Calculated properties

CsMnFeO6 (P-31m, #162); MS0 (remark: not the ground state); calculated band gap: 0.0 eV
Pt4Ni3Sn (I4/mmm, #139), non-spin-polarized; LDA (remark: doubtful: it includes the strain energy of another functional's geometry); energy relative to the ferromagnetic start: 8.66 meV per Ni atom
KMn2H7 (Cmmm, #65); LDA; magnetic moment: 0.6 μB per atom
La4Pt2Pd2As3P (C2, #5); MACE-MPA-0 (machine-learned potential); volume: 22 Å³ per atom
C4H4N8 (P21/c, #14), pressurized to 4 GPa; rVV10; volume: 9 Å³ per atom; vs expt.: C4H4N8 (P21/c) at ambient pressure: volume 10.18 Å³/atom (100 K, diffraction)
Ga5Al3Te3Se5 (P3m1, #156), pressurized to 2 GPa; GW (G0W0@r²SCAN); calculated band gap: 1.2 eV
C2H10N2O5 (P21212); r²SCAN+D3(BJ); formation energy: -0.9 eV per atom
ZrNbFe3Co (R3m); PBEsol; formation energy: -0.2 eV per atom
Cd2Sn2SiO8 (C2/m, #12), pressurized to 2.5 GPa; r²SCAN (remark: doubtful); hole mass (harmonic mean over directions): 1.784 m_e
Ni4Au2CuAgPb8 (C2/m, #12), pressurized to 2 GPa; PBEsol; volume: 20 Å³ per atom
BaRu2SiP (I4mm, #107), ε_[001] = -1%, uniaxial; PBEsol; volume: 19 Å³ per atom
Hf2Br5Cl (Amm2, #38); optB86b-vdW; density of states within about 0.2 eV of the Fermi level: 0.381 states/eV per atom
Cs2Sr2STe2 (C2/m, #12); r²SCAN; volume: 47 Å³ per atom
BSb (P42/mnm), +2.4% shear strain between [110] and [001]; PBEsol; electron effective mass: 0.36 electron masses
C10H14O4Pt (P-1), at 4 GPa; r²SCAN+D3(BJ); lattice constant a: 5.282 Å; lattice constant b: 6.658 Å; lattice constant c: 7.573 Å; density: 2.926 g/cm³; mean distance to the nearest neighbour: 1.169 Å; shortest distance from Pt to its first shell of neighbours: 1.976 Å; vs expt.: C10H14O4Pt (P-1): a = 5.724, b = 7.075, c = 7.942 Å (single crystal, 200 K, single-crystal X-ray diffraction, on the paper's own axes)
MoCo4Al5 (P4/mmm); r²SCAN; formation energy: -0.4 eV per atom
HgIn4Sb4Se (R3m, #160), ε_[11-20] = -0.8%, uniaxial; r²SCAN; energy relative to the unstrained cell: 0.367 meV/atom; uniaxial stress, positive in tension: -0.437 GPa
CsCl-type FeSi, under uniaxial strain of -1.5% in the [001] direction, other dimensions fixed; HSE06; density of states within about 0.2 eV of the Fermi level: 0.050 states/eV per atom; energy relative to the unstrained cell: 4.267 meV/atom; uniaxial stress, positive in tension: -9.331 GPa
Ta2Ir5RuGe4 (I4/mmm, #139), +2.4% (001) biaxial strain; PBEsol; volume: 15 Å³ per atom
ZrTiSe2Te2 (P-3m1); r²SCAN+D3(BJ); volume: 26 Å³ per atom
PtNiCu2Al6 (P3m1, #156), +1% biaxial strain in (0001), no Poisson relaxation; TM; density of states within about 0.2 eV of the Fermi level: 0.199 states/eV per atom
Mn3CoNi12 (P4/mmm, #123); vdW-DF2; magnetic moment: 1.1 μB per atom
MgHg2ZnS4 (R3m, #160); PBEsol; electron effective mass: 0.08 electron masses
MnPt9Au2 (P4/mmm); revTPSS; magnetic moment: 0.4 μB per atom